compound & space group & system & method & remark & calculated band gap [eV] & experiment \\
\hline
ordered In0.2Ga0.4Al0.4P & #119 & - & r²SCAN+rVV10 & - & 1.61 & - \\
double perovskite NaLa2TaO6 & - & -0.5% biaxial strain in the (001) plane & r²SCAN & - & 4.56 & - \\
PdIn2Br4Cl2 & #139 & -1.5% uniaxial strain along [001] & HSE06 & - & 0.83 & - \\
Ti2NbCu6Al3 & P4/mmm & -0.5% biaxial strain in the (001) plane & r²SCAN & - & 0.00 & - \\
Mn2Co5Pt & #99 & - & r²SCAN & doubtful: it relaxed to a cell whose proportions differ from the given one's by over 8% & 0.00 & - \\
FeZn6 & Fm-3m & +2% biaxial strain in the (111) plane & EV93 & - & 0.00 & - \\
gamma-tellurium dioxide & - & +2.25% shear strain between [010] and [100] & DD-r²SCANH & - & 5.05 & unstrained TeO2 (α, P41212): optical gap = 3.75 eV \\
CdTiBr6 & R-3 & - & HSE06 & - & 2.13 & - \\
Ga5PAs4 & Imm2 & - & HSE06@PBE & - & 1.50 & Ga5PAs4 (alloy, F-43m): band gap = 1.62 eV (300 K) \\
Co2TiSi2 & #139 & - & LDA & - & 0.00 & - \\
HfTaNb2S8 & #12 & - & HSE06+D3(BJ) & - & 0.00 & - \\
Nb5Au & #12 & - & HSE06 & - & 0.00 & - \\
PtCo3Al4 & #123 & +1.5% uniaxial strain along [110] & LDA & - & 0.00 & - \\
CaInAlSe4 & I-4 & - & HSE06 & - & 3.28 & - \\
Pd5Ag2Se & #107 & on the lattice of Pd5Ag2Te & r²SCAN & - & 0.00 & - \\
MgCl2 (magnesium chloride) & - & freestanding sheet, +0.5% biaxial strain in its plane & evGW0@r²SCAN & doubtful & 10.29 & - \\